- Na2O2 (space group P-62m): r²SCANh volume per atom 12.0 A^3/atom; vs experiment: volume 12.48 Å³/atom (diffraction)
- LiCrGe2O6 (space group P21/c): PBEsol, at 300 K with vibrations, on the crystal relaxed again in that volume per atom 10.9 A^3/atom; vs experiment: volume 10.79 Å³/atom (295 K, diffraction)
- Ba2InSbSe5 (space group Cmc21): DFT-r2SCAN volume per atom 30.6 A^3/atom; vs experiment: volume 29.56 Å³/atom (153 K, diffraction)
- Ni3P (space group I-4): DFT-r2SCAN volume per atom 10.6 A^3/atom; vs experiment: volume 10.98 Å³/atom (diffraction)
- GaP: AM05 volume per atom 20.2 A^3/atom; vs experiment: volume 20.24 Å³/atom (diffraction)
- tetragonal TlSe: DFT-PBEsol volume per atom 27.5 A^3/atom; vs experiment: volume 28.02 Å³/atom (diffraction)
- Mn2O3 (space group Pbca): PET-OMATPES (a learned potential that was trained on r²SCAN), at its own relaxed structure and not DFT's (remark: in space group Pa-3) volume per atom 10.4 A^3/atom; vs experiment: volume 10.43 Å³/atom (diffraction)
- orthorhombic LuFeO3: rVV10 volume per atom 11.3 A^3/atom; vs experiment: volume 10.94 Å³/atom (diffraction)
- CsHoZnTe3 (space group Cmcm): BEEF-vdW volume per atom 38.1 A^3/atom; vs experiment: volume 35.31 Å³/atom (153 K, diffraction)
- Ge: revPBE volume per atom 24.4 A^3/atom; vs experiment: volume 22.64 Å³/atom (298 K, diffraction)
- thenardite-type Ag2SO4: MS2 volume per atom 13.7 A^3/atom; vs experiment: volume 13.40 Å³/atom (diffraction)
- Ti5Si3 (space group P63/mcm): rev-vdW-DF2 volume per atom 15.3 A^3/atom; vs experiment: volume 15.57 Å³/atom (diffraction)
- α-BaZn2As2 (space group Pnma): HSE06+D3 volume per atom 22.1 A^3/atom; vs experiment: volume 23.19 Å³/atom (diffraction)
- beta-Ge3N4: SCAN volume per atom 12.4 A^3/atom
- PdSe (space group P42/mbc): DFT-PBEsol volume per atom 19.6 A^3/atom; vs experiment: volume 19.50 Å³/atom (153 K, diffraction)
- chalcopyrite LiGaTe2 (space group I-42d): revPBE volume per atom 31.9 A^3/atom